Calculated properties

r2SCAN gives KCdCrBr₆ (space group P312, no. 149) (+1% equibiaxial strain in (0001)) a mean atomic volume of 32.9 Å³ per atom.
r2SCAN+rVV10 predicts that SnHg₂Zn₂Se₅ (space group R3m, no. 160) has a mean atomic volume of 27.4 Å³ per atom.
CHGNet 0.3.0 (machine-learned potential) predicts that Mg₃S₂Te (space group P-3m1, no. 164) has a mean atomic volume of 20.7 Å³ per atom.
PBEsol gives EuCu₂Al (space group R-3m, no. 166) a mean atomic volume of 19.0 Å³ per atom.
HSE06 predicts that K2CdSnI6 (space group R3) has a mean atomic volume of 43.2 Å³ per atom.
PBEsol gives CoNi6Sb (space group P4/mmm) a mean atomic volume of 11.5 Å³ per atom.
AM05 gives V₄Pd (space group Fmmm, no. 69) (at a pressure of 12 GPa) a mean atomic volume of 12.6 Å³ per atom.
HSE06 predicts that Hf₄Zr₄Mo₃WIr₄ (space group P-43m, no. 215) (+3% equibiaxial strain in (001)) has a mean atomic volume of 18.4 Å³ per atom.
rev-vdW-DF2 predicts that W2TiS5Te (space group Cm) (-0.5% biaxial strain in the (001) plane) has a mean atomic volume of 19.7 Å³ per atom.
r2SCAN+D3(BJ) predicts that YCuP₂Se₆ (space group P-31c, no. 163) has a mean atomic volume of 24.4 Å³ per atom.
r2SCAN gives Cd₇Se₅Te₂ (space group R3m, no. 160) a mean atomic volume of 30.6 Å³ per atom.
HSE06 predicts that RhBiSe (space group P213) has a mean atomic volume of 20.8 Å³ per atom.
PET-OMAD-S (machine-learned potential) predicts that VCuAl (space group P4/nmm, no. 129) (-1.5% equibiaxial strain in (100)) has a mean atomic volume of 13.0 Å³ per atom.
MACE-MPA-0 (machine-learned potential) gives NbPt3 (space group Pm-3m) (+1.5% uniaxial strain along [001]) a mean atomic volume of 16.1 Å³ per atom. As measured, unstrained NbPt3 (P21/m) has a volume of 15.35 Å³/atom (diffraction).
PBEsol predicts that Ti₅V₂ (space group I4/mmm, no. 139) has a mean atomic volume of 15.6 Å³ per atom.
PET-MAD-S 1.6+D3(BJ) (machine-learned potential) gives As₂S₂Se (space group R-3m, no. 166) a mean atomic volume of 21.1 Å³ per atom.
r2SCAN gives Nb₃CAs (space group Cmcm, no. 63) a mean atomic volume of 14.8 Å³ per atom.
r2SCAN gives CaLaIrZn (space group Amm2, no. 38) (-2.25% axial strain in the [001] direction) a mean atomic volume of 24.3 Å³ per atom.
PBEsol gives HfZr₂In (space group P4/mmm, no. 123) a mean atomic volume of 21.2 Å³ per atom.
r2SCAN+SOC predicts that GeSi₂ (space group P6₂22, no. 180) has a mean atomic volume of 16.2 Å³ per atom.
HISS+SOC predicts that HfNiSi₂ (space group Pmn2₁, no. 31) has a mean atomic volume of 13.8 Å³ per atom.
PET-MAD-S 1.6 (machine-learned potential) predicts that Ba₂Sr₂SiGe (space group P-4m2, no. 115) has a mean atomic volume of 39.7 Å³ per atom.
PET-OMat-S (machine-learned potential) predicts that MoCo2Pt (space group I4/mmm) (at 7.5 GPa) has a mean atomic volume of 12.7 Å³ per atom.
PBEsol gives Mo2Cr2C3 (space group C2/m) a mean atomic volume of 10.3 Å³ per atom.